DFT results

Compound & Symmetry & Case & Theory & Remark & Result & lab value \\
\hline
Ti3Co3Ge2Si & P-6 & -1.5% biaxial strain in the (10-10) plane & MACE-MPA-0 (machine-learned potential) & - & energy relative to the unstrained cell 5.080 meV/atom; mean in-plane stress, positive in tension -4.075 GPa & - \\
ordered In0.25Ga0.75Se & P3m1 & - & SevenNet-l3i5+D3(BJ) (machine-learned potential) & - & formation energy -0.52 eV/atom & - \\
CdSnSiGeO7 & P1 & +2% biaxial strain in (001), no Poisson relaxation & PBE & - & mean distance to the nearest neighbour 1.794 Å; shortest distance from O to its first shell of neighbours 1.638 Å; longest distance from O to its first shell of neighbours 1.796 Å & - \\
Na2CrFeF6 & C2/m & -1% biaxial strain in the (001) plane & PBE & - & magnetic moment 0.75 μB/atom & - \\
Bi3SbSTe5 & P1 & - & PBEsol+D3(BJ) & - & calculated band gap 0.23 eV & - \\
Ca2MgPbGe2 & I-4 & - & r²SCAN+SOC & - & calculated band gap 0.00 eV & - \\
Sn2C5Si & P3m1 & - & r2SCAN & - & formation energy 1.10 eV/atom & - \\
Ge2ZrHfO6 & P4/mmm & - & PBE & - & formation energy -2.13 eV/atom & - \\
Hf3ZrTi2N6 & Pm & ε_biax = +1.5% in the (001) plane & RPBE & - & density of states within about 0.4 eV of the Fermi level 0.373 states/eV per atom & - \\
cubic Li3Bi & Fm-3m & -0.75% uniaxial strain along [111] & PBEsol & without LO-TO splitting & highest zone-center phonon 332 cm-1 & - \\
Ga3PSb2 & Imm2 & ε_biax = -3.6% in the (010) plane & PBEsol & without LO-TO splitting & highest zone-center phonon 360 cm-1 & - \\
cotunnite hafnium(IV) oxide & Pnma & ε_biax = -1.5% in the (100) plane & PET-MAD-S 1.6 (machine-learned potential) & - & volume 9.7 Å³/atom & unstrained HfO2 (P21/c): volume 11.53 Å³/atom (diffraction) \\